formula, space group, case, experimental value, functional, remark, result
ordered Y3Sc0.5Ga0.5N4, "C2/m, monoclinic", +1.5% uniaxial strain along [010], -, DFT-PBEsol, -, maximum first-shell bond length around nitrogen 2.427 Å; average strain perpendicular to the loading direction -0.402 %
gray antimony (Sb), -, at 8 GPa, "Sb (A7, R-3m) at ambient pressure: density = 6.62 g/cm³; Sb (R-3m) at ambient pressure: a = 4.31, c = 11.279 Å (powder, 298 K)", DFT-PBE, -, lattice constant a 4.231 Å; cell parameter along the c axis 10.54 Å; ρ_calc 7.428 g cm⁻³; average nearest-neighbor distance 2.912 Å; d_min(Sb–first shell) 2.912 Å; maximum first-shell bond length around antimony 2.912 Å
AuF2, -, nanosheet, -, rSCAN, -, density of states within about 0.4 eV of the Fermi energy 0.456 states/eV per atom
Co2Ni3Cu2, "R3m, rhombohedral", -2% biaxial strain in the (0001) plane, -, DFT-PBE, -, out-of-plane strain ε⊥ for the (0001) orientation 1.192 %
β-InSe, "P63/mmc, hexagonal", -, InSe (phase not stated): bulk modulus = 24 GPa, rev-vdW-DF2, -, bulk modulus B 26 GPa
ZrCuSi2, "P4/nmm, tetragonal", -, -, DFT-PBE, -, atomic volume 15.6 Å^3/atom
NiAg9, "P-6m2, hexagonal", -, -, MACE-MPA-0 (machine-learned potential), -, atomic volume 17.4 Å^3/atom
Cr3Ge, Pm-3n, -, -, SevenNet-l3i5 (machine-learned potential), -, atomic volume 12.1 Å^3/atom
delafossite AgAlO2, R-3m, -2.4% uniaxial strain along [0001], "unstrained AgAlO2 (3-layer polytype, R-3m): band gap = 3.2 eV (powder, diffuse reflectance)", GLLB-SC, -, calculated E_gap 2.97 eV
B1 InN, -, +0.75% shear strain between [110] and [001], -, PW91, -, DOS at EF 0.013 states/eV per atom; strain energy 0.265 meV/atom; shear stress 0.872 GPa
CdInAlO4, R3m, +0.75% biaxial strain in the (0001) plane, -, LAK, -, strain energy 0.848 meV/atom; mean in-plane normal stress in the tension-positive convention 1.713 GPa
MgCd2Te3, "I-4m2, tetragonal", -, -, rSCAN, -, calculated lowest direct bandgap 1.559 eV
RbAgO, I4/mmm, started as I-4, "a = 10.025, c = 5.67 Å (diffraction)", DFT (r2SCAN), -, ρ_calc 4.748 g cm⁻³; average nearest-neighbor distance 2.310 Å; lattice constant a 10.05 Å; cell parameter along the c axis 5.802 Å; min. NN distance for Ag 2.052 Å
Mg3CTe, "Pm-3m, cubic", -0.8% biaxial strain in the (001) plane, -, DFT-PBEsol, -, ρ_calc 4.022 g cm⁻³; average nearest-neighbor distance 2.401 Å; d_min(Te–first shell) 3.128 Å; maximum first-shell bond length around tellurium 3.149 Å; out-of-plane strain ε⊥ for the (001) orientation 0.527 %
CaPbTi2O6, "Pmm2, orthorhombic", -, -, DFT-PBE, -, Hill shear modulus 40.03 GPa; E_Hill 101.2 GPa; Hill-averaged Poisson ratio 0.264; longitudinal sound speed in the polycrystalline material 4.819 km s⁻¹; transverse wave speed cT in a polycrystalline solid 2.730 km s⁻¹
MnO, "R-3m, rhombohedral", -3% biaxial strain in the (0001) plane, -, PET-OMat-S (machine-learned potential), doubtful, strain energy 17.58 meV/atom; mean in-plane normal stress in the tension-positive convention -8.655 GPa